| crystal | symmetry | system | theory | remark | cell volume per atom [Å3/atom] | lab value |
|---|---|---|---|---|---|---|
| InBNP | R3m | - | PBE+D3 | - | 13.9 | - |
| rock-salt KBr | - | - | r2SCAN | - | 36.1 | volume = 35.69 Å³/atom (diffraction) |
| CuW | Pmma | - | PBEsol | - | 13.6 | - |
| Al2O3 | R3m | -1% equibiaxial strain in (0001) | PBE | - | 9.2 | unstrained Al2O3 (R-3c): volume = 8.47 Å³/atom (diffraction) |
| Hf7CN6 | R-3m | +2% biaxial strain in the (0001) plane | PBEsol | - | 11.7 | - |
| In4TeSe2S | R3m | - | PET-OMat-S+D3(BJ) (machine-learned potential) | - | 29.8 | - |
| 2H-CoAgO2 | - | +0.75% equibiaxial strain in (0001) | SevenNet-0 (machine-learned potential) | - | 11.7 | - |
| SnHf2Sr3O9 | P-3m1 | +0.8% equibiaxial strain in (0001) | PBEsol | - | 13.8 | - |
| In2GaAlS6 | R3 | - | PBE | - | 20.4 | - |
| SnPb5Se6 | P2/m | +0.8% equibiaxial strain in (010) | PET-OMat-S (machine-learned potential) | - | 30.0 | - |
| L12 FePd3 | - | - | revPBE | - | 15.1 | - |
| GaInAl2O6 | R3 | -2% equibiaxial strain in (0001) | PBE | - | 9.7 | - |
| SnSi3O8 | P3 | +3% equibiaxial strain in (0001) | PBEsol | - | 18.5 | - |
| ZrHfCo4Si4 | C2/m | - | MACE-MPA-0 (machine-learned potential) | - | 13.5 | - |
| Al3CuNiRh | Cmcm | - | PET-OMat-S (machine-learned potential) | - | 13.3 | - |
| A7 Sb | - | - | r2SCAN | - | 31.5 | volume = 29.99 Å³/atom (78 K, diffraction) |
| Ru2ScKO6 | Amm2 | - | MACE-MPA-0 (machine-learned potential) | - | 12.6 | - |
| Ga3InSb3As | Amm2 | - | r2SCAN | - | 28.9 | - |
| Bi3GaIn2 | P3m1 | - | PET-OMAD-S (machine-learned potential) | - | 35.8 | - |
| Fe2CoNi | P-6m2 | +2% biaxial strain in the (11-20) plane | PET-OMat-S (machine-learned potential) | doubtful | 10.7 | - |
| ZnSnSeTe | R3m | - | PET-OMAD-S (machine-learned potential) | - | 24.3 | - |
| GaAlN2 | P4/mmm | -1.6% biaxial strain in the (001) plane | LDA | - | 8.6 | - |
| AlInAs2 | F-43m | - | PET-OMAD-S (machine-learned potential) | - | 25.5 | - |
| Ni3PdGeSi3 | Pm | -2.25% equibiaxial strain in (100) | PET-OMat-S (machine-learned potential) | - | 13.0 | - |
| ZrSiC2 | P63mc | +2% equibiaxial strain in (0001) | PET-OMat-S+D3(BJ) (machine-learned potential) | - | 13.6 | - |
| GaTlTeSe | P4/mbm | - | MACE-MPA-0 (machine-learned potential) | - | 30.5 | - |
| Al2PAs | P-4m2 | - | MACE-MPA-0 (machine-learned potential) | - | 21.9 | - |
| Ni2CoFe5B8 | Pm | [100] axis strained uniaxially by -2% | MACE-MPA-0 (machine-learned potential) | - | 7.8 | - |
| TaPb2RuO6 | Fm-3m | -2% equibiaxial strain in (111) | PBE | - | 12.9 | - |
| Ni2Sc | Fd-3m | - | LDA | - | 12.7 | volume = 13.84 Å³/atom (diffraction) |
| W2IrAg | Pmm2 | at 6 GPa | optB86b-vdW | - | 15.1 | - |
| Ga3In2As5 | R3m | +2% equibiaxial strain in (0001) | PET-OMat-S (machine-learned potential) | - | 27.0 | - |